Crystal, Space group, Case, Theory, Result, measured
CeNiPb, F-43m, "(110) surface, no spin", r2SCAN, surface energy 1.20 J m-2, -
γ-orthorhombic boron, -, -, HSE06, atomic volume 6.9 Å^3/atom, B (R-3m): volume = 7.87 Å³/atom (diffraction)
Mg2GaPN4, "Pmn21, #31", -, r2SCAN+rVV10, volumetric mass density 3.91 g cm⁻³; E_compound − E_competing phases 34 meV per atom; cohesive energy of the solid 4.70 eV per atom, -
YScO3, Pnma, (121) surface, r2SCAN+rVV10, surface energy 1.56 J m-2, -
C6H18B10O2, "P-1, #2", (111) surface plane, the study of adsorption in HSE06 (starting from r2SCAN+rVV10's structures), energy of adsorption of CO from the Heyd–Scuseria–Ernzerhof (HSE06) functional -0.02 eV, -
sodium nickel oxide Na4Ni5O10, "P-1, #2", (2-21) surface plane, r2SCAN+U+rVV10, ionisation energy 4.96 eV, -
yttrium gallium selenide YGaSe3, "Cmc21, #36", -, G0W0 with spin-orbit coupling, calculated electronic band gap 2.49 eV, -
Zr2Zn3Al, Pmm2, -, r2SCAN+rVV10, magnetic moment 0.00 Bohr magnetons per atom, -
cadmium beryllium sulfide CdBeS2, "I-42d, #122", -, r2SCAN, magnetic moment 0.00 Bohr magnetons per atom, -
orthorhombic calcium titanate, -, -, r2SCAN, bulk elastic modulus 191 GPa, "bulk modulus = 167.1 GPa (polycrystal, pulse-echo ultrasonics)"
barium palladium silicide BaPd5Si2, "Immm, #71", (100) surface plane, r2SCAN, vacuum work function 3.75 eV, -
Mn2VO5, Pnma, (001) surface, r2SCAN+rVV10, vacuum work function 5.23 eV, -
zinc-blende beryllium sulfide, "F-43m, #216", -, r2SCAN+rVV10, ΔEf -1.24 eV per atom, formation enthalpy = -234 kJ/mol (298 K)
magnesium tantalate, "P42/mnm, #136", -, r2SCAN+rVV10, atomic volume 11.3 Å^3/atom, volume = 11.38 Å³/atom (diffraction)
LiSrIn4 intermetallic, "Cmcm, #63", -, r2SCAN+rVV10, ΔEf -0.40 eV per atom, -
Sn2Sb2Te4Se, "P-3m1, #164", -, HSE06+D3, calculated electronic band gap 0.14 eV, -
potassium magnesium bromide K4MgBr6, "R-3c, #167", (10-11) surface plane, r2SCAN+rVV10, surface energy 0.29 J m-2, -
strontium gallium oxide Sr3Ga2O6, "I4/mmm, #139", -, HSE06, magnetic moment 0.00 Bohr magnetons per atom, -
Ca2Au5Zn5, Pmmm, (112) surface, r2SCAN, surface energy 1.01 J m-2, -
calcium zinc silicide CaZnSi, "P-6m2, #187", (0001) surface plane, r2SCAN, surface energy 1.05 J m-2, -
tantalum tungsten molybdenum arsenide Ta3WMoAs4, "Cm, #8", -, r2SCAN, magnetic moment 0.00 Bohr magnetons per atom, -
Ba3CdTa2O9, P-3m1, -, HSE06, atomic volume 14.5 Å^3/atom, -
sodium metaborate, "R-3c, #167", -, r2SCAN, volumetric mass density 2.56 g cm⁻³; E_compound − E_competing phases -30 meV per atom; cohesive energy of the solid 5.66 eV per atom, density = 2.464 g/cm³ (hexagonal)
Cd4OS3, "Pmn21, #31", -, "r2SCAN+rVV10, without spin-orbit coupling, over all directions", CBM effective mass 0.15 m_e, -